crystal, space group, system, theory, remark, result, lab value
NbMoIr2Co4 intermetallic, Amm2, -, AM05, -, computed band-gap energy 0.00 eV, -
niobium titanium molybdenum selenide NbTiMoSe6, P3m1, on the lattice of NbTiMoS6, rVV10, -, mean nearest-neighbor separation 2.550 Å; average distance from the Se site to its 3 nearest neighbors 2.551 Å, -
scandium aluminum gallium nitride Sc6AlGaN8, C2, -, r2SCAN, -, enthalpy of formation -1.80 eV atom⁻¹, -
strontium palladium sulfide SrPdS, I41md, -, PBEsol0, -, computed band-gap energy 1.62 eV, -
MoTiS2Te2, P-6m2, -, rev-vdW-DF2, -, atomic volume 21.6 Å³ per atom, -
MgB2GeN4, I-42m, -, SG4, without LO-TO splitting, highest Γ-point phonon frequency 927 cm-1, -
barium thallium vanadium oxide Ba2TlVO6, R-3, -, r2SCAN, doubtful: the cell is unstable against strain in DFT, arithmetic mean of the Voigt and Reuss shear moduli 69.28 GPa; Young's modulus E in the Hill approximation 179.3 GPa; elastic stiffness c11 237.7 GPa; elastic stiffness c12 98.90 GPa; elastic stiffness c13 98.41 GPa; elastic stiffness c33 238.2 GPa, -
Nb15Sn intermetallic, Pm-3m, -, r2SCAN, -, density 8.622 g cm⁻³; mean nearest-neighbor separation 2.839 Å; cell parameter a 6.629 Å; average distance from the Sn site to its 14 nearest neighbors 3.097 Å, -
Sr2In6Ga, P-3m1, on the lattice of Sr2In6Sn, WC, -, computed band-gap energy 0.00 eV, -
Pt4CuAl3, P2/m, -, HSE06, -, bulk modulus B 200 GPa, -
Rh8Ag intermetallic, I4/mmm, -, HSE12s, -, density of states within about 0.2 eV of the Fermi energy 0.830 states/eV per atom, -
ZrIr6Al intermetallic, P4/mmm, -1% uniaxial strain along [001], r2SCAN, -, mean lateral strain ε_lat 0.383 %, -
MnAu4Mg3 intermetallic, I4/mmm, -, WC, -, density of states within about 0.2 eV of the Fermi energy 0.335 states/eV per atom; spin polarisation near the Fermi level -12.23 %; largest single-site spin moment (m_max) 3.890 μB, -
CoAuAgSn2 intermetallic, P3m1, spins ferromagnetic, r2SCAN, -, density of states within about 0.4 eV of the Fermi energy 0.391 states/eV per atom; spin polarisation near the Fermi level -13.58 %; largest single-site spin moment (m_max) 0.421 μB, -
W2Pt2AlCu intermetallic, P21/m, -3% biaxial strain in the (001) plane, PET-OMAD-S (machine-learned potential), -, energy difference ΔE with respect to the unstrained lattice 29.49 meV/atom; ⟨σ∥⟩ (tension positive) -11.90 GPa, -
SnPt2STe4Se, Cm, -, HSE06+D3(BJ), -, density of states within about 0.2 eV of the Fermi energy 0.097 states/eV per atom, -
scheelite-type BaWO4, I41/a, +2.25% shear strain between [001] and [110], HSE06, -, computed band-gap energy 6.34 eV, -
Ni3Ag7 intermetallic, C2/m, -, r2SCAN, -, enthalpy of formation 0.24 eV atom⁻¹, -
SrZnO2, P4/mmm, -, RPA@r2SCAN, doubtful: it includes the strain energy of another functional's geometry, enthalpy of formation -2.19 eV atom⁻¹, -
Gd2S3-type Y2O3, -, -, BEEF-vdW, -, computed band-gap energy 2.96 eV, "Y2O3 (Ia-3): optical gap 5.61 eV (polycrystal, Tauc analysis of the UV absorption edge)"
C10H4N2S2, P21/c, +1% biaxial strain in the (010) plane, HSE06+D3(BJ), -, computed min. direct gap 2.730 eV; hole effective mass mh* harmonically averaged over directions 2.714 m₀; energy difference ΔE with respect to the unstrained lattice 0.135 meV/atom; ⟨σ∥⟩ (tension positive) 0.135 GPa, -
SrAu2ZnSn, C2, -, r2SCAN, -, "density 9.487 g cm⁻³; mean nearest-neighbor separation 2.800 Å; cell parameter a 6.345 Å; b-axis lattice constant 18.90 Å; c-axis lattice parameter 6.631 Å; ∠(a, c) of the conventional cell 118.4 degrees", -
CsZn2I5, C2, -, GAM, without LO-TO splitting, highest Γ-point phonon frequency 184 cm-1, -
C6H8Cl2N2Pt, P2/c, -, HSE12s+SOC, -, average electron effective mass 1.35 m₀, -
barium lead sulfide Ba2PbS3, P-3m1, -, PBEsol+D3(BJ), -, "elastic stiffness c33 80.91 GPa; elastic stiffness c44 47.40 GPa; ν_VRH 0.287; polycrystalline longitudinal elastic wave velocity vl 4.186 km s⁻¹; speed of sound (shear waves, polycrystal) 2.289 km s⁻¹; elastic-constant Debye temperature TD 247.5 K", -
C14H20AgF12N2O2, P2/c, -, BEEF-vdW, doubtful: it includes the strain energy of another functional's geometry, enthalpy of formation -0.65 eV atom⁻¹, -
HgPbZnCdS4, Cm, -, HSE06, -, average distance from the Pb site to its 4 nearest neighbors 2.812 Å, -
Te2Se, P63mc, -, r2SCAN+D3(BJ), -, computed band-gap energy 0.60 eV, -
magnesium bismuth iodide Mg2BiI, P4/mmm, -, WC, -, elastic stiffness c44 19.85 GPa, -
GeSi7, R-3m, +2.4% biaxial strain in the (0001) plane, SevenNet-l3i5 (machine-learned potential), -, energy difference ΔE with respect to the unstrained lattice 9.223 meV/atom; ⟨σ∥⟩ (tension positive) 2.528 GPa, -
GeBr4, C2/c, at 8 GPa, HSE06+D3, -, average electron effective mass 0.97 m₀, -
silver tin selenide AgSn2Se3, Immm, -2% biaxial strain in the (001) plane, PBEsol, -, computed band-gap energy 0.00 eV, -